DFT results

Task: estimate the r2SCAN+D4 result for TaCl5 (space group C2/m).
Answer: volume 27.2 Å³ per atom
In experiments on it, the volume is 26.38 Å³/atom (193 K, diffraction).